Q: What does r2SCAN+D3(BJ) give for orthorhombic SO2 (Aea2, #41)?
A: The atomic volume is 16.9 Å3/atom.
Measurements on it find a volume of 18.45 Å³/atom (143 K, diffraction).

Q: What does PBEsol give for rhombohedral Rh2NiAl4 (R-3m, #166) ((0001) biaxial strain, ε = -3%)?
A: The atomic volume is 13.6 Å3/atom.

Q: What does r²SCAN give for orthorhombic RuPt4NiSi4 (Amm2, #38)?
A: The atomic volume is 14.3 Å3/atom.

Q: What does PBEsol give for tetragonal LiZn2GaO4 (I-42m, #121)?
A: The atomic volume is 11.3 Å3/atom.

Task: estimate the r2SCAN-L result for hexagonal YPdGa (P-62m, #189) ((0001) biaxial strain, ε = -2.4%).
Answer: atomic volume 19.3 Å3/atom

Task: estimate the r²SCAN result for orthorhombic AgCuS (Cmcm, #63).
Answer: atomic volume 18.3 Å3/atom
In experiments on it, the volume is 18.00 Å³/atom (diffraction).

Q: What does PET-OMAD-S (machine-learned potential) give for gamma-TiAl (P4/mmm, #123)?
A: The atomic volume is 15.8 Å3/atom.

Q: What does PET-OMat-S (machine-learned potential) give for monoclinic AgZnBi (C2/m, #12)?
A: The atomic volume is 23.1 Å3/atom.

Task: estimate the LDA result for cubic TiTaFeCo (F-43m, #216).
Answer: atomic volume 12.9 Å3/atom

Q: What does HSE06+D3 give for S (P21/c) (at 3 GPa)?
A: The atomic volume is 22.1 Å3/atom.
When S (Fddd) at ambient pressure is measured, the volume is 25.76 Å³/atom (298 K, diffraction).

Q: What does PET-OMat-S (machine-learned potential) give for tetragonal Zr6VCrMn8 (I4/mmm, #139)?
A: The atomic volume is 15.2 Å3/atom.

Task: estimate the r²SCAN result for AuPTe (Cm) (-2.4% uniaxial strain along [010]) (remark: doubtful: it relaxed to a cell whose proportions differ from the given one's by over 8%).
Answer: atomic volume 24.4 Å3/atom

Q: What does rev-vdW-DF2 give for monoclinic GaIn3N2Sb2 (Pm, #6)?
A: The atomic volume is 21.5 Å3/atom.

Q: What does optB88-vdW give for hexagonal InAl2C (P63/mmc, #194)?
A: The atomic volume is 15.4 Å3/atom.

Task: estimate the r2SCAN+rVV10 result for cubic Nb7Ge (Pm-3, #200).
Answer: atomic volume 17.6 Å3/atom

Q: What does MACE-MPA-0 (machine-learned potential) give for HfZr3Co4Pd4In4 (P-43m)?
A: The atomic volume is 16.8 Å3/atom.

Task: estimate the PET-OMat-S (machine-learned potential) result for rhombohedral Sc2InSe (R-3m, #166) (uniaxial [11-20] strain of -1.5%).
Answer: atomic volume 22.6 Å3/atom

Q: What does PBEsol give for monoclinic Sn6S5 (C2/m, #12) (uniaxial [001] strain of +1.6%)?
A: The atomic volume is 23.7 Å3/atom.

Task: estimate the LDA result for orthorhombic ZrRuSi (Pnma, #62).
Answer: atomic volume 15.6 Å3/atom
In experiments on ZrRuSi (P-62m), the volume is 15.78 Å³/atom (diffraction).

Q: What does PET-MAD-S 1.6 (machine-learned potential) give for orthorhombic MgLi2SiS2Se2 (Fmm2, #42)?
A: The atomic volume is 21.6 Å3/atom.

Task: estimate the r²SCAN result for triclinic RbKC2 (P-1, #2).
Answer: atomic volume 27.6 Å3/atom

Task: estimate the PBEsol result for hexagonal Nb4AlN3 (P63/mmc, #194).
Answer: atomic volume 12.2 Å3/atom

Q: What does SevenNet-l3i5 (machine-learned potential) give for CsAgAu2Se2 (P-1)?
A: The atomic volume is 35.2 Å3/atom.

Q: What does r2SCAN-L give for tetragonal Hf2CN (I41/amd, #141)?
A: The atomic volume is 12.0 Å3/atom.